Calculated properties

| crystal | symmetry | system | functional | result | measured |
|---|---|---|---|---|---|
| FLuS | R-3m | - | r²SCAN | volume 18.3 Å³/atom | volume 18.72 Å³/atom (diffraction) |
| ordered Ga0.875Al0.125N | P3m1 | - | r²SCAN+rVV10 | net magnetic moment 0.00 μB/atom | - |
| O48RuSi16W7 | C2 | - | r²SCAN+U | density 4.93 g/cm³; energy above competing phases 121 meV/atom | - |
| Hf5N6Ta | C2/m | - | r²SCAN | calculated band gap 0.00 eV | - |
| BaMg2N2 | P-3m1 | (0001) facet | r²SCAN | surface energy 0.67 J/m2 | - |
| Sc5Si6 | Cmmm | - | r²SCAN+rVV10 | elongation of the equilibrium shape 1.09; flatness of the equilibrium shape 1.036; share of the equilibrium shape on its main form of face 42 %; mean surface energy of the equilibrium shape 1.39 J/m²; formation energy of a 5 nm particle -0.583 eV per atom; sphericity of the equilibrium shape 0.92 | - |
| tetragonal Mo2B | I4/mcm | (312) surface | r²SCAN | work function 4.35 eV | - |
| BaO4Sn3 | R-3m | - | r²SCAN | bulk modulus 19 GPa | - |